Computed values

r²SCAN predicts that CaPbHfTiO6 (Pm) (remark: doubtful: the cells may differ in a second way, such as a distortion that only some of them made, so their differences needn't come from the stated change) has a mean nearest-neighbor separation of 2.025 Å, a min. O–1NN distance of 1.785 Å and a largest O–ligand distance in the first coordination shell of 2.226 Å.
PET-MAD-S 1.6 (machine-learned potential) predicts that HfMo2N3 (C2/m) (ordered, space group C2/m, 33% unlike pairs) has a cell volume per atom of 10.7 Å³ per atom.
GGA-PBE predicts that MnRuCo2Ge2 (P-3m1) has a lattice parameter along the a axis of 4.075 Å, a unit-cell parameter c of 5.294 Å, a volumetric mass density of 9.145 g/cm³ and a mean nearest-neighbor separation of 2.475 Å.
Measurements on unstrained MoP (P-6m2) find a volume of 14.35 Å³/atom (diffraction). GGA-PBE predicts that hexagonal molybdenum phosphide (under uniaxial strain of +3.6% in the [11-20] direction) has a cell volume per atom of 14.8 Å³ per atom.
In the lab, SbO2 (Pna21) shows a band gap of 3.26 eV (powder, UV-vis absorption at room temperature). SCAN gives SbO2 (I41/amd) a calculated bandgap energy of 0.00 eV.
GGA-PBE predicts that a free-standing 2D crystal of Hf2ZrS4Se2 (uniaxial strain ε_xx = +1.6%, x ∥ shortest lattice vector) has an ionization energy of 6.10 eV.
PBE+D3(BJ) predicts that NbWS3Se (P3m1) (under uniaxial strain of -1% in the [11-20] direction) has a density of electronic states g(E) within roughly 0.2 eV on either side of the Fermi level of 0.449 states/eV per atom, a strain energy of 1.087 meV/atom and a stress along the uniaxial loading direction (positive for tension) of -1.945 GPa.
GGA-PBE predicts that NaMoO2 (R-3m) (biaxially strained by +1.2% in the (0001) plane) has a cell volume per atom of 10.7 Å³ per atom.
GGA-PBE gives ZrMo2N3 (P6_322) (remark: doubtful: it includes the strain energy of another functional's geometry) a formation energy from the elements of -0.73 eV atom⁻¹.
LDA predicts that Ni4Cu5Sn3 (P3m1) has a density of electronic states g(E) within roughly 0.4 eV on either side of the Fermi level of 0.416 states/eV per atom.
PET-OMat-S (machine-learned potential) predicts that ZrVN2 (Pmmn) has a bulk modulus B_0 of 244 GPa.
RPBE predicts that Ir4Ni4Ge3Si5 (Pm) (remark: doubtful: it includes the strain energy of another functional's geometry) has a formation energy from the elements of -0.45 eV atom⁻¹.
Experiment gives ZrC (Fm-3m) a volume of 12.98 Å³/atom (298 K, diffraction). GGA-PBE predicts that cubic zirconium monocarbide has a cell volume per atom of 13.1 Å³ per atom.
PET-OMAD-S (machine-learned potential) predicts that In3B4As3Sb4 (R3m) has a lowest zone-centre optic mode frequency (negative when imaginary) of 17.00 cm⁻¹.
rSCAN predicts that monoclinic soda ash (biaxially strained by +1.2% in the (001) plane) has a calculated bandgap energy of 4.46 eV.
revPBE gives a free-standing 2D crystal of CoWS2Br2 (remark: doubtful) a net spin moment of 0.26 μ_B/atom.
HSE predicts that K3LiO2 (Pn-3m) (at 12 GPa) has a calculated lowest direct bandgap of 3.633 eV.
PBE+U predicts that K4Mn2O5 (P2_1/c) has a cell volume per atom of 17.8 Å³ per atom.
PET-OMAD-S (machine-learned potential) gives hcp cadmium metal ((0001) biaxial strain, ε_∥ = -4.5%, ε_⊥ = 0) (remark: without LO-TO splitting) a highest optical phonon frequency at Γ of 128 cm⁻¹.
r²SCAN gives Ga3AlPAs3 (Cm) (+2.4% biaxial strain in the (010) plane) a lattice parameter along the a axis of 13.48 Å, a lattice parameter b of 3.928 Å, a unit-cell parameter c of 7.039 Å, a volumetric mass density of 4.451 g/cm³, a mean nearest-neighbor separation of 2.436 Å and a min. As–1NN distance of 2.453 Å.
r²SCAN predicts that ZnCdSc4O8 (F-43m) has a volumetric mass density of 4.582 g/cm³, a mean nearest-neighbor separation of 2.087 Å, a lattice parameter along the a axis of 8.896 Å and a mean distance d_avg of the 6 nearest atoms from the Sc site of 2.122 Å.
In the lab, SnS (Pnma) shows a shear modulus of 23.11 GPa (polycrystal, 97% dense, ultrasonic speeds), a Young's modulus of 39.6 GPa (ultrasonic pulse echo) and a Poisson's ratio of 0.251 (polycrystal, 97% dense, ultrasonic longitudinal and transverse speeds). rVV10 gives alpha-SnS (Pnma) a Voigt–Reuss–Hill shear modulus of 17.85 GPa, an E_VRH of 45.01 GPa and a Poisson's ratio from the Hill-averaged bulk and shear moduli of 0.261.
HSE06@PBE gives SrLa2P2Cl2 (Cc) (biaxially strained by -1% in the (001) plane) a calculated lowest direct bandgap of 1.891 eV.
RPBE predicts that CsBiNb2O7 (P4/mmm) has a calculated bandgap energy of 1.63 eV.